Simulation summary

HfAgNiCu [Pmmm]
functional: r2SCAN+rVV10
near-Fermi-level density of states (DOS, window half-width ≈ 0.2 eV): 0.559 states/eV per atom
average Fermi velocity: 4.804 10⁵ m/s

WRu₂Zn [P4/mmm]
functional: r2SCAN meta-GGA
near-Fermi-level density of states (DOS, window half-width ≈ 0.2 eV): 0.483 states/eV per atom
average Fermi velocity: 3.987 10⁵ m/s
isotropically averaged Drude plasma energy: 4.417 eV
intraband plasma frequency ωp (E ∥ ab): 5.248 eV
free-carrier plasma energy in the c direction: 1.856 eV
direction-averaged ρλ: 13.13 10⁻¹⁶ Ω m²

Al2WMo [P4mm]
functional: HSEsol
near-Fermi-level density of states (DOS, window half-width ≈ 0.2 eV): 0.312 states/eV per atom
average Fermi velocity: 6.409 10⁵ m/s

TiRhAu [C2/c]
functional: SG4
near-Fermi-level density of states (DOS, window half-width ≈ 0.2 eV): 0.517 states/eV per atom

LaYMn₂Co₂P₄ [C222]
functional: DFT-LDA
near-Fermi-level density of states (DOS, window half-width ≈ 0.2 eV): 0.458 states/eV per atom

ScZnAg2 [P4mm]
functional: DFT-LDA
near-Fermi-level density of states (DOS, window half-width ≈ 0.2 eV): 0.674 states/eV per atom
average Fermi velocity: 3.747 10⁵ m/s

InCu₄Sn [F4̄3m], on the lattice of AgCu4Sn
functional: HSE06 hybrid DFT
near-Fermi-level density of states (DOS, window half-width ≈ 0.2 eV): 0.190 states/eV per atom

Y3PdAg2 [P4/mmm], at 1.5 GPa
functional: r2SCAN meta-GGA
near-Fermi-level density of states (DOS, window half-width ≈ 0.2 eV): 0.665 states/eV per atom

AgInSn₂ [Pmm2]
functional: optB88-vdW
remark: doubtful
near-Fermi-level density of states (DOS, window half-width ≈ 0.2 eV): 0.373 states/eV per atom

InGa2B2Bi5 [R3m]
functional: HSE12s
near-Fermi-level density of states (DOS, window half-width ≈ 0.2 eV): 0.131 states/eV per atom

Mg₄RhAg [P4/mmm], at 4.5 GPa
functional: DFT-LDA
near-Fermi-level density of states (DOS, window half-width ≈ 0.2 eV): 0.280 states/eV per atom

Co₄Zn [I4/m], at 12 GPa
functional: DFT-LDA
near-Fermi-level density of states (DOS, window half-width ≈ 0.2 eV): 1.279 states/eV per atom
near-EF spin polarization: -63.89 %
maximum spin magnetic moment on a single atom: 1.355 Bohr magnetons

Pt [Fm3̄m]
functional: SCAN
near-Fermi-level density of states (DOS, window half-width ≈ 0.2 eV): 1.610 states/eV per atom
average Fermi velocity: 4.750 10⁵ m/s
isotropically averaged Drude plasma energy: 9.318 eV
direction-averaged ρλ: 3.463 10⁻¹⁶ Ω m²
observed: plasma energy = 5.1 eV

TaRuNiCu [Pmmm], -1.6% biaxial strain in the (001) plane
functional: HSE06 hybrid DFT
near-Fermi-level density of states (DOS, window half-width ≈ 0.2 eV): 0.116 states/eV per atom
energy relative to the unstrained structure: 9.947 meV atom⁻¹
mean in-plane stress (negative in compression): -7.766 GPa

TaSi [P-6m2]
functional: r2SCAN meta-GGA
near-Fermi-level density of states (DOS, window half-width ≈ 0.2 eV): 0.380 states/eV per atom
average Fermi velocity: 6.954 10⁵ m/s
isotropically averaged Drude plasma energy: 5.985 eV
intraband plasma frequency ωp (E ∥ ab): 6.144 eV
free-carrier plasma energy in the c direction: 5.653 eV
direction-averaged ρλ: 11.29 10⁻¹⁶ Ω m²

L12 Fe₃Ga
functional: rSCAN
near-Fermi-level density of states (DOS, window half-width ≈ 0.2 eV): 0.390 states/eV per atom
average Fermi velocity: 3.543 10⁵ m/s
near-EF spin polarization: -48.70 %
maximum spin magnetic moment on a single atom: 2.538 Bohr magnetons
observed: Fe3Ga (Fm-3m): ordered moment = 2.5 μB (for Fe)

CdTlSbTe [R3m]
functional: DFT-LDA
near-Fermi-level density of states (DOS, window half-width ≈ 0.2 eV): 0.037 states/eV per atom

Hg₂GeSnBi₄ [I4̄]
functional: DFT-LDA
near-Fermi-level density of states (DOS, window half-width ≈ 0.2 eV): 0.211 states/eV per atom

La₄NiGa₃ [Pmm2]
functional: AM05
near-Fermi-level density of states (DOS, window half-width ≈ 0.2 eV): 1.025 states/eV per atom

L12 VRh₃
functional: rev-vdW-DF2
near-Fermi-level density of states (DOS, window half-width ≈ 0.2 eV): 0.610 states/eV per atom
average Fermi velocity: 4.811 10⁵ m/s

Zr₄PdAg₃ [P4/mmm]
functional: WC
near-Fermi-level density of states (DOS, window half-width ≈ 0.2 eV): 1.019 states/eV per atom

W2SiP [P4mm]
functional: HSEsol
near-Fermi-level density of states (DOS, window half-width ≈ 0.2 eV): 0.232 states/eV per atom
average Fermi velocity: 7.250 10⁵ m/s
VRH shear modulus G: 200.6 GPa
VRH-averaged elastic modulus E: 483.6 GPa
C11: 481.8 GPa
C12: 188.8 GPa

SrPtSb [P6₃/mmc]
functional: DFT (PBEsol)
near-Fermi-level density of states (DOS, window half-width ≈ 0.2 eV): 0.772 states/eV per atom
isotropically averaged Drude plasma energy: 4.588 eV
intraband plasma frequency ωp (E ∥ ab): 5.434 eV
free-carrier plasma energy in the c direction: 2.025 eV
direction-averaged ρλ: 14.46 10⁻¹⁶ Ω m²
bulk resistivity × MFP, basal plane: 11.06 10⁻¹⁶ Ω m²

CoAlSi [P2₁/m], at 9 GPa
functional: LAK
near-Fermi-level density of states (DOS, window half-width ≈ 0.2 eV): 0.435 states/eV per atom

BaAuSn [Imm2]
functional: r2SCAN meta-GGA
near-Fermi-level density of states (DOS, window half-width ≈ 0.2 eV): 0.315 states/eV per atom
isotropically averaged Drude plasma energy: 2.175 eV
direction-averaged ρλ: 53.20 10⁻¹⁶ Ω m²

L12 Pt₃Sn [Pm3̄m]
functional: r2SCAN meta-GGA
near-Fermi-level density of states (DOS, window half-width ≈ 0.2 eV): 0.286 states/eV per atom
average Fermi velocity: 3.201 10⁵ m/s

MgY₂ScC [P4/mmm]
functional: OFR2
near-Fermi-level density of states (DOS, window half-width ≈ 0.2 eV): 1.034 states/eV per atom

Ta₂Pb [I4/mmm]
functional: SOGGA
near-Fermi-level density of states (DOS, window half-width ≈ 0.2 eV): 0.426 states/eV per atom
average Fermi velocity: 5.247 10⁵ m/s
VRH shear modulus G: 83.06 GPa
VRH-averaged elastic modulus E: 213.3 GPa
C11: 252.8 GPa
C12: 146.0 GPa

Sc₂Te [I4/mmm]
functional: r2SCAN+SOC
near-Fermi-level density of states (DOS, window half-width ≈ 0.2 eV): 0.909 states/eV per atom

Pt₂Al [Cmc2₁], on the lattice of Ni2Al
functional: r2SCAN+rVV10
near-Fermi-level density of states (DOS, window half-width ≈ 0.2 eV): 0.368 states/eV per atom

La₂AgIn₃ [P3m1]
functional: HISS+SOC
near-Fermi-level density of states (DOS, window half-width ≈ 0.2 eV): 0.131 states/eV per atom

MoAs [P6̄m2], -1% uniaxial strain along [0001]
functional: rSCAN
near-Fermi-level density of states (DOS, window half-width ≈ 0.2 eV): 0.447 states/eV per atom
average Fermi velocity: 5.464 10⁵ m/s
energy relative to the unstrained structure: 1.636 meV atom⁻¹
uniaxial normal stress (compression negative): -3.317 GPa